{"formula": "TiPdSi2", "sg": "Pmc21", "case": "-2% biaxial strain in the (010) plane", "xc": "DFT-PBE", "density of states within about 0.4 eV of the Fermi level [states/eV per atom]": 0.524, "energy relative to the unstrained cell [meV/atom]": 5.609, "mean in-plane stress, positive in tension [GPa]": -3.050}
{"formula": "bcc nickel", "case": "at a pressure of 4.5 GPa", "xc": "DFT-r2SCAN", "volume [Å³/atom]": 10.4, "experiment": "Ni (Fm-3m) at ambient pressure: volume 10.94 Å³/atom (diffraction)"}